Simulation summary

| Crystal | Symmetry | Case | Method | Remark | ε(0) | expt. |
|---|---|---|---|---|---|---|
| SrSnF$_6$ | P312, trigonal | +1.8% [11-20]/[1-100] shear strain | GGA-PBEsol | - | 5.9 | - |
| Zr$_3$SiO$_8$ | I-42m, tetragonal | - | GGA-PBEsol | - | 22.4 | - |
| chalcopyrite AgAlTe$_2$ | - | - | GGA-PBEsol | doubtful | 10.9 | - |
| Sc2S3 | R-3 | at 1 GPa | r2SCAN+D3(BJ) | - | 17.9 | - |
| InAl$_3$Ga$_2$N$_6$ | Cm, monoclinic | +1.5% (001) biaxial strain | GGA-PBEsol | - | 10.5 | - |
| CrVO4-type InPO4 | Cmcm | - | r²SCAN | - | 7.6 | - |
| orthorhombic V$_2$O$_5$ | Pmmn, orthorhombic | +3% (100) biaxial strain | GGA-PBEsol | - | 16.3 | unstrained V2O5 (Pmmn): static permittivity = 14 |
| Ruddlesden-Popper Ba$_2$ZrO$_4$ | - | -3% (001) biaxial strain | r²SCAN | - | 27.4 | - |
| Mg$_2$GeO$_4$ | Cmc2$_1$, orthorhombic | - | r²SCAN | - | 18.3 | - |
| MgTe | F-43m, cubic | - | r²SCAN | - | 7.3 | MgTe (β, wurtzite, P63mc): static permittivity = 6.1 |
| ordered K$_{0.5}$Rb$_{0.5}$HF$_2$ | I422, tetragonal | at p = 8 GPa | r2SCAN+D3(BJ)-ATM | - | 5.0 | - |
| Ba$_3$Al$_2$MoO$_9$ | P-3m1, trigonal | - | r²SCAN | - | 61.0 | - |
| K$_2$SCl$_4$IBr | I4, tetragonal | - | r²SCAN | - | 10.2 | - |
| Fr$_2$NaScBr$_2$Cl$_4$ | I4/mmm, tetragonal | - | GGA-PBEsol | - | 8.9 | - |
| Zn$_2$GeO$_4$ | Imma, orthorhombic | - | r²SCAN | - | 12.1 | Zn2GeO4 (R-3): static permittivity = 7.02 (polycrystal, infrared dispersion analysis) |
| ordered Mg$_{0.75}$Cd$_{0.25}$O | Pmmm, orthorhombic | [100] axis strained uniaxially by +0.75% | GGA-PBEsol | - | 17.4 | - |
| CsRb$_4$AgO$_2$Te | P4/mmm, tetragonal | - | GAM | doubtful | 8.4 | - |
| Mg$_2$SbAsO$_6$ | Cmcm, orthorhombic | - | r2SCAN+D4 | - | 14.8 | - |
| Sr$_2$ScBiO$_6$ | I4/m, tetragonal | - | GGA-PBEsol | - | 27.9 | - |
| wurtsalt ZnZrN$_2$ | - | - | r²SCAN | - | 36.5 | - |
| Ba$_2$ZrPdO$_6$ | Fm-3m, cubic | - | r²SCAN | - | 24.1 | - |
| LaSi$_2$NbO$_8$ | I-4m2, tetragonal | - | GGA-PBEsol | - | 17.2 | - |
| Rb4HCl2Br | P2/m | - | GGA-PBEsol | - | 7.8 | - |
| K$_3$GeSe$_3$ | C2/m, monoclinic | -1.2% (010) biaxial strain | GGA-PBEsol | - | 9.1 | - |
| ZrNiGe half-Heusler | - | - | SG4 | doubtful | 25.2 | - |
| Ruddlesden–Popper Sr$_3$Ti$_2$O$_7$ | I4/mmm, tetragonal | +2.25% [100]/[001] shear strain | r2SCAN+D3(BJ) | - | 93.3 | unstrained Sr3Ti2O7 (I4/mmm): static permittivity = 57.9 (ceramic, at 2.5 GHz) |
| PbB$_2$Se$_3$S | C2, monoclinic | - | GGA-PBEsol | - | 28.7 | - |
| Rb3WO3F3 | R3 | +1.5% shear strain between [1-100] and [11-20] | r²SCAN | - | 7.2 | - |
| OsSi$_4$P$_4$ | P1, triclinic | [010] axis strained uniaxially by +1.5% | GGA-PBEsol | - | 18.7 | - |
| RbCdIrBr4Cl2 | C2 | +3.6% biaxial strain in the (100) plane, other dimensions held | r²SCAN | - | 6.4 | - |
| LiCd$_2$InS$_4$ | I-42m, tetragonal | - | GGA-PBEsol | - | 8.9 | - |
| Cs2Na2Mg4SbAs3 | I4mm | -3.6% biaxial strain in the (001) plane | r²SCAN | - | 10.8 | - |